First-principles data

formula  space group  case  functional  result  observed
hexagonal ordered InGa0.5Al0.5S3  P-6m2, #187  -  SevenNet-0+D3(BJ) (machine-learned potential)  formation enthalpy -0.75 eV per atom  -
tetragonal ordered Mg0.5Hg0.5S  P-4m2, #115  -3.6% biaxial strain in the (001) plane, other dimensions held  PBEsol  mean nearest-neighbour distance 2.409 Å; minimum distance from Mg to its nearest neighbors 2.382 Å; maximum first-shell bond length around magnesium 2.382 Å  -
WO3  Pm-3m  -1.5% biaxial strain in the (001) plane  PET-OMat-S (machine-learned potential)  V/N 13.9 Å³ per atom  unstrained WO3 (P21/c): volume 13.22 Å³/atom (diffraction)
BaCuGaP2  I-4m2  -1% uniaxial strain along [100]  PBEsol  strain energy 0.912 meV atom⁻¹  -